formula	space group	case	theory	result	observed
RuBi2PbO6	Pmm2	at 12 GPa	r2SCAN meta-GGA	lattice constant a 3.750 Å; lattice constant b 6.768 Å; lattice constant c 5.493 Å; density 9.795 g/cm³; mean distance to the nearest neighbour 2.053 Å; shortest distance from Ru to its first shell of neighbours 1.809 Å	-
SnZrBa2O6	Fm-3m	+0.75% uniaxial strain along [111]	DFT (PBE)	lattice constant a 8.417 Å; density 6.468 g/cm³; mean distance to the nearest neighbour 2.275 Å; shortest distance from Ba to its first shell of neighbours 2.966 Å; longest distance from Ba to its first shell of neighbours 2.987 Å; mean transverse strain -0.188 %	-
Sn2GeSi	P-4m2	-	r2SCAN meta-GGA	lattice constant a 4.296 Å; lattice constant c 6.052 Å; density 5.026 g/cm³; mean distance to the nearest neighbour 2.620 Å; shortest distance from Si to its first shell of neighbours 2.613 Å; longest distance from Si to its first shell of neighbours 2.613 Å	-
VWO4	Cmmm	+1% uniaxial strain along [010]	DFT (PBE)	lattice constant a 6.646 Å; lattice constant b 6.921 Å; lattice constant c 2.852 Å; density 7.564 g/cm³; mean distance to the nearest neighbour 1.974 Å; shortest distance from O to its first shell of neighbours 1.942 Å	-
SnSi5C6	R3	-	DFT (PBEsol)	lattice constant a 5.466 Å; lattice constant c 15.53 Å; density 4.106 g/cm³; mean distance to the nearest neighbour 1.905 Å; shortest distance from Sn to its first shell of neighbours 2.109 Å; longest distance from Sn to its first shell of neighbours 2.116 Å	-
ZnCdSe2	P-4m2	-	r2SCAN meta-GGA	lattice constant a 4.147 Å; lattice constant c 5.970 Å; density 5.431 g/cm³; mean distance to the nearest neighbour 2.515 Å; shortest distance from Zn to its first shell of neighbours 2.473 Å; longest distance from Zn to its first shell of neighbours 2.473 Å	-
Sc3InAlN5	R3m	+1.2% biaxial strain in the (0001) plane	DFT-LDA	lattice constant a 3.158 Å; lattice constant c 37.49 Å; density 5.335 g/cm³; mean distance to the nearest neighbour 2.192 Å; shortest distance from N to its first shell of neighbours 2.134 Å; longest distance from N to its first shell of neighbours 2.277 Å	-
ScRbO2	P63/mmc	-4.5% biaxial strain in the (0001) plane	DFT (PBE)	lattice constant a 3.137 Å; lattice constant c 13.08 Å; density 4.838 g/cm³; mean distance to the nearest neighbour 2.301 Å; shortest distance from O to its first shell of neighbours 2.133 Å; longest distance from O to its first shell of neighbours 2.133 Å	unstrained ScRbO2 (P63/mmc): a = 3.251, c = 12.786 Å (diffraction)
Nb3Hf2N5	R-3m	at 10 GPa	r2SCAN meta-GGA	lattice constant a 3.122 Å; lattice constant c 38.22 Å; density 10.90 g/cm³; mean distance to the nearest neighbour 2.198 Å; shortest distance from Nb to its first shell of neighbours 2.193 Å; longest distance from Nb to its first shell of neighbours 2.233 Å	-
NbV2MoS6	R3	+0.5% biaxial strain in the (0001) plane	DFT (PBEsol)	lattice constant a 5.682 Å; lattice constant c 17.31 Å; density 4.973 g/cm³; mean distance to the nearest neighbour 2.358 Å; shortest distance from Nb to its first shell of neighbours 2.411 Å; longest distance from Nb to its first shell of neighbours 2.470 Å	-
FeB-type PtY	Pnma	-2.4% uniaxial strain along [001]	r2SCAN meta-GGA	lattice constant a 7.108 Å; lattice constant b 4.552 Å; lattice constant c 5.430 Å; density 10.74 g/cm³; mean distance to the nearest neighbour 2.839 Å; shortest distance from Pt to its first shell of neighbours 2.839 Å	-
Al4ScNa	Pm	-	DFT (PBEsol)	lattice constant a 4.926 Å; lattice constant b 3.131 Å; lattice constant c 7.788 Å; density 2.548 g/cm³; mean distance to the nearest neighbour 2.834 Å; β of the conventional cell 107.4 °	-
GaAl6PAs6	Imm2	-	DFT (PBE)	lattice constant a 4.035 Å; lattice constant b 4.035 Å; lattice constant c 39.84 Å; density 3.646 g/cm³; mean distance to the nearest neighbour 2.464 Å; shortest distance from Al to its first shell of neighbours 2.416 Å	-
Li2Cu2NCl	Immm	+1.5% biaxial strain in the (010) plane	DFT (PBEsol)	lattice constant a 4.045 Å; lattice constant b 8.291 Å; lattice constant c 11.59 Å; density 3.253 g/cm³; mean distance to the nearest neighbour 1.939 Å; shortest distance from Li to its first shell of neighbours 1.993 Å	-
SiGe5N8	Pm	+1.6% uniaxial strain along [010]	DFT (PBE)	lattice constant a 8.007 Å; lattice constant b 3.128 Å; lattice constant c 8.025 Å; density 4.796 g/cm³; mean distance to the nearest neighbour 1.825 Å; shortest distance from N to its first shell of neighbours 1.746 Å	-
InFe2Tb2	C2/c	-	DFT (PBE)	lattice constant a 9.752 Å; lattice constant b 5.565 Å; lattice constant c 7.919 Å; β of the conventional cell 104.7 °	-